At the PET-MAD-S 1.6+D3(BJ) (machine-learned potential) level, BaLuLiS2Te in Cmcm shows a cell volume per atom of 26.4 Å³/atom.

According to r²SCAN, Ag2CdGeSSe3 in #8 has a cell volume per atom of 25.5 Å³/atom.

At the OFR2 level, In3As2Sb in #164 shows a cell volume per atom of 24.2 Å³/atom.

At the PET-OMat-S (machine-learned potential) level, stannite copper cadmium tin sulfide (uniaxially strained by -0.5% along [110]) shows a cell volume per atom of 21.7 Å³/atom.

According to PBEsol, Zr3Ir2RhGa3 in #189 has a cell volume per atom of 16.7 Å³/atom.

According to PET-MAD-S 1.6 (machine-learned potential), Hf4TeSe3 in #5 has a cell volume per atom of 20.4 Å³/atom.

According to r²SCAN, Na2InAlTe4 in #82 has a cell volume per atom of 35.9 Å³/atom.

At the PBEsol level, TaNb2W5 in Cmmm shows a cell volume per atom of 16.3 Å³/atom.

According to MACE-MPA-0 (machine-learned potential), Mo17O47 in #10 has a cell volume per atom of 14.3 Å³/atom.

According to PBEsol, Hf2Pt3Ni3 in Pmmm has a cell volume per atom of 14.2 Å³/atom.

According to r2SCAN+D3(BJ), C6H2B2Cl2O4 in #2 (at 2 GPa) has a cell volume per atom of 11.3 Å³/atom. When C6H2B2Cl2O4 (P-1) at ambient pressure is measured, the volume is 13.04 Å³/atom (100 K, diffraction).

According to r²SCAN, Cr2NiPt5 in I4/mmm has a cell volume per atom of 14.3 Å³/atom.